DFT results

wurtzite-stannite copper zinc germanium sulfide (+1.6% uniaxial strain along [010]) was studied in TASK, where its effective mass of electrons equals 0.29 m₀.
Ge7SSe5Te (R3m) was studied in DFT-PBEsol (remark: doubtful: it relaxed to a cell whose proportions differ from the given one's by over 8%), where its effective mass of electrons equals 0.12 m₀.
C8H7BrO2 (P-1) (+2% biaxial strain in the (001) plane, other dimensions held) was studied in HSE06+D3(BJ), where its effective mass of electrons equals 6.83 m₀.
Within vdW-DF3-opt1, C11H12FIN4O3 (P1) (at 0.5 GPa) is found to have an effective mass of electrons of 1.81 m₀.
Within HSE06+D3(BJ), HfS3SeZr (Pm) is found to have an effective mass of electrons of 0.56 m₀.
C2GeSi (P3m1) was studied in DFT (r2SCAN), where its effective mass of electrons equals 0.38 m₀.
Experimentally, Kr (solid, Fm-3m) has an electron mass of 0.5 m_e (from Wannier series of methyl iodide impurity, impurity absorption spectra). Within HSE06+D3, Kr (krypton) (Fm-3m) is found to have an effective mass of electrons of 0.52 m₀.
As4S3Se2 (C2/c) (-2.4% uniaxial strain along [100]) was studied in r2SCAN+D3(BJ), where its effective mass of electrons equals 0.55 m₀.
C5H5NO3S (P2_1/c) (at 1.5 GPa) was studied in HSE03, where its effective mass of electrons equals 1.89 m₀.
SnH4 (stannane) (I-43m) was studied in DFT (LDA) (remark: doubtful), where its effective mass of electrons equals 0.99 m₀.
Within WC, InScZnO4 (R3m) (-2% biaxial strain in the (0001) plane) is found to have an effective mass of electrons of 0.26 m₀.
Mg3Se2Te (Immm) (+2% biaxial strain in the (010) plane, other dimensions held) was studied in OFR2, where its effective mass of electrons equals 0.27 m₀.
SeTe2Zn3 (C222) (-0.75% biaxial strain in the (001) plane) was studied in hybrid DFT (HSE06), where its effective mass of electrons equals 0.10 m₀.
Mg2N4SiSn (I-42m) (at 3 GPa) was studied in TPSS, where its effective mass of electrons equals 0.23 m₀.
Within DFT (r2SCAN), Ca5S4Se (C2/m) (+0.75% shear strain between [001] and [010]) (remark: doubtful) is found to have an effective mass of electrons of 0.42 m₀.
Within r2SCAN+SOC, C6H6S6 (P21/c) is found to have an effective mass of electrons of 1.49 m₀.
C3H12AlN (R3m) (+3.6% biaxial strain in the (11-20) plane) was studied in r2SCAN+D3(BJ), where its effective mass of electrons equals 1.49 m₀.
C7Si4Zr3 (R3m) was studied in DFT (r2SCAN), where its effective mass of electrons equals 0.57 m₀.
Within DFT-PBEsol, SrPdO3 (P63/mmc) is found to have an effective mass of electrons of 0.92 m₀.
LiNbO3-type ZnGeO3 (R3c) was studied in TM, where its effective mass of electrons equals 0.23 m₀.
Within DFT-PBEsol, Ag3AsSe3 (R3c) (+0.75% biaxial strain in the (0001) plane) is found to have an effective mass of electrons of 0.39 m₀.
Within hybrid DFT (HSE06), Cd2GaLiS4 (I-4) (+3% biaxial strain in the (001) plane) is found to have an effective mass of electrons of 0.23 m₀.
Within r2SCAN+rVV10, Hf3SSe7Zr (Cm) is found to have an effective mass of electrons of 0.52 m₀.
Experiment gives Bi2S3 (Pnma) an electron mass of 0.76 m_e (polycrystal, 3.4e+19 carriers per cm³, 295 K). Within r2SCAN+D3(BJ), bismuthinite (bismuth sulfide) (-1% uniaxial strain along [001]) is found to have an effective mass of electrons of 0.50 m₀.
MgIn2HfO6 (R-3) (-1.5% uniaxial strain along [1-100]) was studied in optB88-vdW, where its effective mass of electrons equals 0.34 m₀.
Within r2SCAN+rVV10, As2Os2SeTe (P-1) is found to have an effective mass of electrons of 0.57 m₀.
C2H4N2Te2 (P2_1/c) was studied in DFT (LDA), where its effective mass of electrons equals 1.10 m₀.
Al3As7GaIn3 (R3m) was studied in DFT (r2SCAN), where its effective mass of electrons equals 0.07 m₀.
Within LAK, rosiaite (lead metaantimonate) (-1.5% biaxial strain in the (0001) plane) is found to have an effective mass of electrons of 0.41 m₀.
Within rev-vdW-DF2, Br6C2Se (P2_1/m) (at 3 GPa) (remark: doubtful) is found to have an effective mass of electrons of 0.95 m₀.
Within DFT-PBEsol, Mg5S4Te (I-4) is found to have an effective mass of electrons of 0.23 m₀.
Pb3Cl2Br4 (P-3m1) was studied in rev-vdW-DF2 (remark: doubtful: it relaxed to a cell whose proportions differ from the given one's by over 8%), where its effective mass of electrons equals 0.51 m₀.